PET-OMAD-S (machine-learned potential) gives TiHf (No. 123) an elastic Debye temperature of 208.9 K.

PBEsol gives ZnPd (No. 123) (fixed NiZn cell) an elastic Debye temperature of 463.2 K.

PBEsol predicts that CuRu3 (P-6m2) has an elastic Debye temperature of 479.4 K.

PBEsol gives Al2PAs (R-3m) an elastic Debye temperature of 456.7 K.

PBEsol predicts that hexagonal diamond Si (P63/mmc) has an elastic Debye temperature of 619.0 K. Measurements on Si (diamond, Fd-3m) find a Debye temperature of 647 K (0 K).

PBEsol predicts that InBPSb (P3m1) has an elastic Debye temperature of 352.9 K.

PBEsol gives YNaSe2 (No. 166) an elastic Debye temperature of 275.0 K.

PBEsol gives CdMgSe2 (No. 156) an elastic Debye temperature of 200.1 K.

PBEsol predicts that hcp Re (at 2 GPa) has an elastic Debye temperature of 404.2 K. Measurements on Re (hcp, P63/mmc) at ambient pressure find a Debye temperature of 415 K.

PBEsol predicts that Al4As3Sb (P3m1) has an elastic Debye temperature of 342.3 K and a hole mass (harmonic mean over directions) of 0.260 m_e.

PBEsol predicts that IrRu (No. 123) has an elastic Debye temperature of 512.4 K.

PBEsol predicts that MgZnTe2 (P-4m2) (-1.5% biaxial strain in the (001) plane) has an elastic Debye temperature of 195.8 K.

PBEsol predicts that MoP (P-6m2) has an elastic Debye temperature of 604.3 K. When it is measured, the Debye temperature is 573 K (hexagonal WC-type, single crystal, calorimetric, specific heat).

r²SCAN gives WMoB (P3m1) an elastic Debye temperature of 518.0 K.

PBEsol gives hexagonal ZnS (at 7.5 GPa) an elastic Debye temperature of 340.7 K. Experiment gives ZnS (phase not stated) at ambient pressure a Debye temperature of 315 K.

PBEsol gives HfSiS4 (No. 141) an elastic Debye temperature of 386.8 K.

PBEsol predicts that WB (P-6m2) has an elastic Debye temperature of 366.9 K. Measurements on WB (I41/amd) find a Debye temperature of 391 K (calorimetric, low-temperature specific heat).

PET-OMAD-S (machine-learned potential) predicts that CdS (P63/mmc) has an elastic Debye temperature of 201.4 K. In experiments on CdS (P63mc), the Debye temperature is 219 K.

PET-OMAD-S (machine-learned potential) gives Sc4SeN3 (No. 221) an elastic Debye temperature of 696.3 K.

LDA gives LaCu2 (P6/mmm) (on the lattice of LaGa2) an elastic Debye temperature of 119.1 K.

PBEsol gives Sn2GeSi (No. 115) ((001) in-plane biaxial strain of +3.6%) an elastic Debye temperature of 279.9 K.

PBEsol predicts that wurtzite BP (P63mc) has an elastic Debye temperature of 1068 K. In experiments on BP (F-43m), the Debye temperature is 985 K.

PBEsol gives AlBaSi (No. 187) (fixed BaAlGe cell) an elastic Debye temperature of 336.7 K.

PBEsol gives TiVC2 (P4/mmm) an elastic Debye temperature of 973.5 K.

LDA predicts that NbSiC2 (P-4m2) has an elastic Debye temperature of 462.6 K.

PBEsol predicts that TiS (No. 194) has an elastic Debye temperature of 644.1 K.

r²SCAN gives TiC (No. 225) (fixed ZrC cell) an elastic Debye temperature of 624.4 K.

PET-OMAD-S (machine-learned potential) predicts that NaLuS2 (C2/m) has an elastic Debye temperature of 268.8 K.

PBEsol predicts that Ti2NbTaN4 (Cmmm) has an elastic Debye temperature of 700.0 K.

PBEsol predicts that InAg2Au (No. 156) has an elastic Debye temperature of 181.9 K.

r²SCAN gives AlB2-type MoB2 (fixed NbB2 cell) an elastic Debye temperature of 685.0 K. In the lab, unstrained MoB2 (phase not stated) shows a Debye temperature of 534 K (calorimetric, low temperature, acoustic modes only convention, low-temperature heat capacity).

LDA predicts that KInSe2 (I4/mcm) has an elastic Debye temperature of 203.8 K.